Computed values

crystal	space group	theory	ΔHf [eV/atom]	experiment
tetragonal Ba2Mn3FeAs4	P42/mcm	r²SCAN	-0.87	-
tetragonal SrAuSi3	I4mm	r²SCAN	-0.37	-
orthorhombic MgSnAsP	I212121	r²SCAN	-0.41	-
beta-MnS	F-43m	GGA-PBE	-0.62	formation enthalpy = -47.6 kcal/mol (β, sphalerite, 298 K)
orthorhombic Nb2CuGa3	Cmcm	r²SCAN	-0.40	-
Ta4AlC3 MAX phase	-	r²SCAN	-0.66	-
orthorhombic NH4Sn2I5	I222	r²SCAN	-0.42	-
antiperovskite Ti3AlN	-	r²SCAN	-1.03	-
tetragonal CsHg4As3	P4/mmm	r²SCAN	-0.03	-
orthorhombic MgCuP	Pnma	HSEsol	-0.55	-
Si3H2	Pmna	GGA-PBE	0.02	-
monoclinic Gd2CuGe6	C2/m	r2SCAN+rVV10	-0.53	-
cubic Tl2TeCl6	Fd-3m	r2SCAN+rVV10	-0.87	-
orthorhombic YCo2B6	Cmmm	GGA-PBE	-0.31	-
orthorhombic Be3AsP	I212121	r²SCAN	-0.25	-
monoclinic CsKAgSb	P21/m	r2SCAN+rVV10	-0.50	-
tetragonal K2MnPdF6	P4/mmm	r2SCAN+U	-2.54	-
MgV2O6	I4/mmm	r2SCAN+U	-2.49	MgV2O6 (C2/m): formation enthalpy = -2200 kJ/mol (298 K, Kubaschewski's thermochemical tables)
orthorhombic Tl2PbO2	Pnma	r2SCAN+rVV10	-0.80	-
half-Heusler TaIrSn	-	r²SCAN	-0.62	-
Cu2CdO2	P41212	HSE	-0.68	-
cubic La3Ag3Sb4	I-43d	r²SCAN	-0.90	-
tetragonal Mg2MnPt3	P4/mmm	r²SCAN	-0.84	-
LiReO4	Cm	GGA-PBE	-1.91	LiReO4 (phase not stated): formation enthalpy = -1060.4 kJ/mol (298.15 K)
PmMg15Sn8	F-43m	r²SCAN	-0.27	-
tetragonal Cs2NbSeCl5	I4mm	HSE	-1.69	-
Co2O(SO4)	I41/amd	r2SCAN+U	-1.43	-
monoclinic PbTaO4	C2/c	r2SCAN+rVV10	-2.36	-
hexagonal Y3Mn3Ga2Ge	P-62m	r²SCAN	-0.55	-
InF3	R-3c	r2SCAN+rVV10	-2.84	formation enthalpy = -1189 kJ/mol
orthorhombic SrCu2P4	Fddd	r²SCAN	-0.54	-
K2AgCeBr6	Fm-3m	r²SCAN	-1.71	-